## Mo (Im-3m), +0.75% biaxial strain in the (001) plane
EAM (force field) results
mean atomic volume: 15.8 Å³/atom
experiment: unstrained Mo (Im-3m): volume = 15.57 Å³/atom (diffraction)

## trigonal NbSn2S5Se (P3m1)
PBE results
density of states within about 0.2 eV of the Fermi energy: 0.288 states/eV per atom

## orthorhombic LiH2OCl (Cmcm), biaxially strained by -0.75% in the (100) plane
PBE results
unit-cell edge length a: 7.746 Å
b-axis length: 7.752 Å
cell parameter along the c axis: 7.593 Å
volumetric mass density: 1.760 g/cc
nearest-neighbor distance averaged over all atoms: 1.438 Å
minimum distance from Li to its nearest neighbors: 2.010 Å
experiment: LiH2OCl (Cmcm): a = 7.626, b = 7.711, c = 7.659 Å (173 K, diffraction, on the paper's own axes); unstrained LiH2OCl (tetragonal): density = 1.73 g/cm³

## trigonal AgGaSeTe (P3m1), -0.8% strain applied along the [0001] axis
PBEsol results
unit-cell edge length a: 3.854 Å
cell parameter along the c axis: 6.821 Å
volumetric mass density: 7.271 g/cc
nearest-neighbor distance averaged over all atoms: 2.754 Å
minimum distance from Ag to its nearest neighbors: 2.802 Å
longest Ag bond length in the first coordination shell: 3.185 Å

## cubic Li2RhGa (F-43m)
PET-MAD-S 1.6 (machine-learned potential) results
heat of formation: -0.51 eV atom⁻¹

## CdI2-type magnesium bromide
r²SCAN+D3(BJ) results
computed direct band gap: 5.221 eV
experiment: band gap = 8.2 eV

## orthorhombic Pb3ZrNb2O9 (Pmm2)
SevenNet-l3i5 (machine-learned potential) results
remark: without LO-TO splitting
highest Γ-point phonon frequency: 573 cm-1

## K2Br3 (R-3c)
PBEsol results
remark: doubtful
cell parameter along the c axis: 15.86 Å

## tetragonal Sr2TiSnO6 (I4/m), -0.8% strain applied along the [100] axis
MACE-MPA-0 (machine-learned potential) results
lowest ω_opt(Γ) (< 0 if imaginary): -42.52 cm-1

## Bi2AsSb3Se4Te5, 2D slab, uniaxial ε = +1.2% along the shortest lattice translation
LDA results
remark: doubtful
ionization energy: 5.20 eV

## tetragonal Sn2ScTaO6 (P4/mmm)
PBE results
heat of formation: -2.24 eV atom⁻¹

## In5P4As (I-4m2)
PW91 results
computed band-gap energy: 0.16 eV

## orthorhombic HfVB2 (Pmn2_1), same cell size and shape as HfTiB2
PBE results
computed band-gap energy: 0.00 eV

## orthorhombic YInN2 (Cmmm)
PBE results
remark: doubtful: it includes the strain energy of another functional's geometry
heat of formation: -0.69 eV atom⁻¹

## tantalum disulfide, 2D slab
r2SCAN results
work function Φ: 6.06 eV

## cubic Au4InP (F-43m)
PBE results
remark: doubtful: it includes the strain energy of another functional's geometry
heat of formation: 0.23 eV atom⁻¹

## tetragonal ordered Hg0.8Mg0.2Se0.2Te0.8 (I-4), +1.5% strain applied along the [110] axis
PBE results
mean atomic volume: 35.1 Å³/atom

## half-Heusler ScPtSb
r2SCAN results
lowest ω_opt(Γ) (< 0 if imaginary): 153.6 cm-1

## rhombohedral AlBNAs (R3m)
CHGNet 0.3.0 (machine-learned potential) results
lowest ω_opt(Γ) (< 0 if imaginary): 120.9 cm-1

## Pr2NiCuAl2 (Pm)
PBE results
unit-cell edge length a: 7.162 Å
b-axis length: 4.143 Å
cell parameter along the c axis: 12.42 Å
lattice parameter β (conventional cell): 90.00 deg

## Ti4Co3Ni5Sn4 (P-43m)
r2SCAN results
remark: doubtful: it includes the strain energy of another functional's geometry
heat of formation: -0.35 eV atom⁻¹

## hexagonal Na3Ag3CoO4 (P6_3mc)
PBE+U results
unit-cell edge length a: 7.711 Å
cell parameter along the c axis: 6.122 Å

## LiMn2N2F2 (Cm), +1% biaxial strain in the (001) plane
PBE+U results
remark: not the ground state
magnetic moment per atom: 1.00 Bohr magnetons per atom

## CaCu5-type YCu5 (P6/mmm), biaxially strained by -0.5% in the (0001) plane
PBEsol results
remark: doubtful: the average over energy may be far from the value at the Fermi level itself, and can even change the other way
density of states within about 0.2 eV of the Fermi energy: 0.545 states/eV per atom